{"formula": "Ni2SSe2", "sg": "R-3m", "case": "at 6 GPa", "xc": "HSEsol", "theoretical band-gap energy [eV]": 0.0}
{"formula": "CrRh3", "sg": "Pm-3m, no. 221", "case": "under biaxial strain of -2% in the (001) plane", "xc": "GGA-PBEsol", "theoretical band-gap energy [eV]": 0.0}
{"formula": "HfMoN2", "sg": "P-6m2, no. 187", "case": "pressure: 4 GPa", "xc": "GGA-PBEsol", "theoretical band-gap energy [eV]": 0.0}
{"formula": "Pb2Sn2SeS3", "sg": "Cmmm", "case": "-0.5% uniaxial strain along [001]", "xc": "HISS", "theoretical band-gap energy [eV]": 0.0}
{"formula": "Co2PdPtNi5", "sg": "P-1", "case": "P-1 order with 0% unlike pairs", "xc": "HSEsol", "theoretical band-gap energy [eV]": 0.0}
{"formula": "C5H6IN3O2", "sg": "P212121", "case": "at 1 GPa", "xc": "HSE06+D3(BJ)", "theoretical band-gap energy [eV]": 2.6, "experiment": "C5H6IN3O2 (P212121) at ambient pressure: optical gap 2.53 eV (UV-Vis transmission cutoff)"}
{"formula": "MnFeNi4Ga2", "sg": "P4/mmm, no. 123", "case": "+2% strain applied along the [001] axis", "xc": "HSE", "remark": "doubtful: it relaxed to a cell whose proportions differ from the given one's by over 8%", "theoretical band-gap energy [eV]": 0.0}
{"formula": "SrPt2SnGe", "sg": "P4/nmm", "xc": "HSE", "theoretical band-gap energy [eV]": 0.0}